When Cu<sub>2</sub>CaSi<sub>2</sub> (I4/mmm) is calculated with RPBE, the lattice parameter a is 4.1095 angstrom and the lattice parameter c is 9.9974 angstrom. Experiment gives it a = 4.04, c = 10 Å.
We ran r²SCAN on wurtzite AlN:Si with 6.25% cation-site substitution and 2.08% of cation sites vacant for charge compensation ((0001) film at -1% biaxial strain, one quasi-random Al44Si3N48 cell) (remark: not checked against measurements) and found that its lattice parameter a is 3.067 angstrom and its lattice constant c is 4.999 angstrom.
When layered hexagonal GaN alloyed with In (33.3% of the cation sublattice), flat layers imposed (clamped to the wurtzite phase's (0001) plane at +3% biaxial strain, one quasi-random Ga32In16N48 cell) is calculated with r2SCAN+rVV10 (remark: not checked against measurements), the lattice parameter a is 3.394 angstrom and the lattice constant c is 4.936 angstrom.
When layered hexagonal Al<sub>0.75</sub>Sc<sub>0.25</sub>N alloyed with La (8.33% of the cation sublattice), flat layers imposed (clamped to the wurtzite phase's (0001) plane at +2% biaxial strain, one quasi-random Al32Sc12La4N48 cell) is calculated with LDA (remark: not checked against measurements), the lattice parameter a is 3.337 angstrom and the lattice constant c is 4.493 angstrom.
When polar orthorhombic (Pca21) ZrO<sub>2</sub> with La on 6.25% of the cation sites and compensating vacancies on 1.56% of the O sites ((111) film at +1% biaxial strain, one quasi-random Zr30La2O63 cell) is calculated with PBEsol (remark: not checked against measurements), the lattice parameter a is 5.303 angstrom, the lattice constant b is 5.097 angstrom and the lattice constant c is 5.135 angstrom.
We ran PBEsol on Re3N (P-6m2) and found that its lattice parameter a is 2.803 angstrom and its lattice parameter c is 7.108 angstrom. Measurements on it find a = 2.811, c = 7.154 Å.
We ran r²SCAN on wurtzite AlN with Dy on 8.33% of the cation sites (stress-free, one quasi-random Al44Dy4N48 cell) (remark: not checked against measurements) and found that its lattice parameter a is 3.169 angstrom and its lattice constant c is 5.034 angstrom.
When zinc blende GaN with Zn on 16.7% of the cation sites and Nb on 8.33% of the cation sites (stress-free, one quasi-random Ga36Zn8Nb4N48 cell) is calculated with LDA (remark: not checked against measurements), the lattice parameter a is 4.499 angstrom.
When Al<sub>0.67</sub>Sc<sub>0.33</sub>N (wurtzite), Ca content 2.08% and Ti content 2.08% of cation sites (stress-free, one quasi-random Al30Sc16TiCaN48 cell) is calculated with LDA (remark: not checked against measurements), the lattice parameter a is 3.268 angstrom and the lattice constant c is 4.907 angstrom.
We ran r²SCAN on layered hexagonal Al<sub>0.75</sub>Sc<sub>0.25</sub>N alloyed with La (8.33% of the cation sublattice), flat layers imposed (stress-free, one quasi-random Al32Sc12La4N48 cell) (remark: not checked against measurements) and found that its lattice parameter a is 3.497 angstrom and its lattice constant c is 4.378 angstrom.
We ran r2SCAN+rVV10 on wurtzite AlN with Li on 8.33% of the cation sites and P on 8.33% of the cation sites (stress-free, one quasi-random Al40Li4P4N48 cell) (remark: not checked against measurements) and found that its lattice parameter a is 3.100 angstrom and its lattice constant c is 4.953 angstrom.
When perovskite BaSnO3 ((111) film at -2% biaxial strain, space group R-3m, pseudocubic axes a ≤ b ≤ c) is calculated with r2SCAN+rVV10 (remark: not checked against measurements), the lattice parameter a is 4.084 angstrom, the lattice parameter b is 4.084 angstrom, the lattice parameter c is 4.084 angstrom, the formula-unit volume is 68.08 Å³, the average cation–anion–cation bond angle between linked octahedra is 180.0 deg and the maximum deviation of the cell angles from 90° is 1.3 deg.